Computed values

We ran LDA on ordered Ge0.9Si0.1 (I-4m2, No. 119) and found that its average volume per atom is 22 A^3/atom.
We ran MACE-MPA-0+D3(BJ) (machine-learned potential) on HfGe2SiO8 (Cmmm, No. 65) and found that its average volume per atom is 10 A^3/atom.
When CoRu2Ni (P3m1) is calculated with PET-OMat-S (machine-learned potential), the average volume per atom is 13 A^3/atom.
We ran GFN1-xTB (tight binding) on InGaAlP3 (Imm2, No. 44) (-1.5% isotropic strain within the (001) plane) and found that its average volume per atom is 23 A^3/atom.
When SrTiO3 (Imma, No. 74) (-1% [100] uniaxial strain) is calculated with RPBE, the average volume per atom is 12 A^3/atom. As measured, unstrained SrTiO3 (Pm-3m) has a volume of 11.85 Å³/atom (diffraction).
We ran PET-OMAD-S (machine-learned potential) on TaW2N3 (P-6m2, No. 187) and found that its average volume per atom is 10 A^3/atom.
We ran SevenNet-l3i5 (machine-learned potential) on ZnTe (P63mc) and found that its average volume per atom is 30 A^3/atom. When ZnTe (F-43m) is measured, the volume is 28.22 Å³/atom (diffraction).
When Y2InGaO6 (P-6m2, No. 187) is calculated with MACE-MPA-0 (machine-learned potential), the average volume per atom is 14 A^3/atom.